Calculated properties

With r2SCAN+U, we obtain for Co5 Li2 Mn1 Na6 O28 W6 [Cm] a volume per atom of 13 Å³/atom.

Calculations on BIBO [C2] with r2SCAN+rVV10 yield a volume per atom of 11 Å³/atom. In experiments on it, the volume is 11.13 Å³/atom (diffraction).

With r2SCAN meta-GGA, we obtain for Be1 Cd2 O3 [P-421m] a volume per atom of 11 Å³/atom.

Calculations on B2 Ni2 Zn1 [Cmmm] with r2SCAN meta-GGA yield a volume per atom of 9 Å³/atom.

With r2SCAN meta-GGA, we obtain for La3 Pb1 Ru1 [P63/mmc] a volume per atom of 30 Å³/atom.

With r2SCAN meta-GGA, we obtain for FeSn4 [P4/mmm] a volume per atom of 24 Å³/atom.

Calculations on Cs4 Cu1 Ga1 Te4 [I-4] with r2SCAN+rVV10 yield a volume per atom of 52 Å³/atom.

With r2SCAN meta-GGA, we obtain for Cl3 O3 P1 Sn1 [P-1] a volume per atom of 27 Å³/atom.

Calculations on Be1 Rb1 Sb1 [P63/mmc] with r2SCAN meta-GGA yield a volume per atom of 30 Å³/atom.

Calculations on Cr1 K1 Te2 [R-3m] with r2SCAN+rVV10 yield a volume per atom of 29 Å³/atom.

Calculations on Ba1 Be3 O4 [P-62c] with r2SCAN meta-GGA yield a volume per atom of 11 Å³/atom.

Calculations on As1 Cu1 In1 O5 [P21/c] with r2SCAN+rVV10 yield a volume per atom of 12 Å³/atom.

With r2SCAN meta-GGA, we obtain for Au1 Ga3 Pt1 Zn1 [P4/nmm] a volume per atom of 18 Å³/atom.

Calculations on Ag3 Nb1 S5 Zr1 [P3] with r2SCAN+rVV10 yield a volume per atom of 21 Å³/atom.

Calculations on Al4 As4 Ca1 Cd7 S8 [Cm] with r2SCAN+rVV10 yield a volume per atom of 23 Å³/atom.

With r2SCAN+rVV10, we obtain for Bi1 Nb1 Sb2 Te6 [P3] a volume per atom of 32 Å³/atom.

Calculations on Rb3Fe2GaO6 [P21] with HSE06 hybrid DFT yield a volume per atom of 17 Å³/atom.

Calculations on Ga1 N3 Sc2 [Imm2] with r2SCAN meta-GGA yield a volume per atom of 12 Å³/atom.

With r2SCAN meta-GGA, we obtain for Ni1 P2 Zn1 [P-3m1] a volume per atom of 14 Å³/atom.

Calculations on MgPNS2 [R-3] with r2SCAN+rVV10 yield a volume per atom of 18 Å³/atom.

Calculations on Se2Br2 [Aea2] with r2SCAN+rVV10 yield a volume per atom of 32 Å³/atom. In experiments on it, the volume is 31.48 Å³/atom (diffraction).

With r2SCAN meta-GGA, we obtain for SrSi2 [Pnma] a volume per atom of 26 Å³/atom. Experimentally, SrSi2 (P4332) has a volume of 23.04 Å³/atom (diffraction).

Calculations on F7 Fe1 Se1 [Cmc21] with r2SCAN+U yield a volume per atom of 14 Å³/atom.

With r2SCAN+rVV10, we obtain for Au2 Se1 [I41/amd] (no spin) a volume per atom of 21 Å³/atom.

With r2SCAN+U, we obtain for Mn2 O5 W1 [P1] a volume per atom of 12 Å³/atom.

Calculations on Al1 S4 Sc1 Se1 Zn2 [R3m] with optB86b-vdW yield a volume per atom of 21 Å³/atom.

Calculations on Al2 Co1 V1 [P4/mmm] with r2SCAN meta-GGA yield a volume per atom of 13 Å³/atom.

Calculations on 1T-GeS2 [P-3m1] with vdW-DF-cx yield a volume per atom of 20 Å³/atom. As measured, GeS2 (I-42d) has a volume of 22.88 Å³/atom (diffraction).

With r2SCAN+U+rVV10, we obtain for Br4 Cu1 Fe1 [P-42c] a volume per atom of 28 Å³/atom.

With r2SCAN meta-GGA, we obtain for Hf1 N4 Zr2 [I-42d] a volume per atom of 11 Å³/atom.

With r2SCAN+U, we obtain for Cs1 Fe1 O2 [Pbcm] a volume per atom of 19 Å³/atom.

Calculations on Cu1 F8 Ni1 [C2/c] with r2SCAN meta-GGA yield a volume per atom of 11 Å³/atom.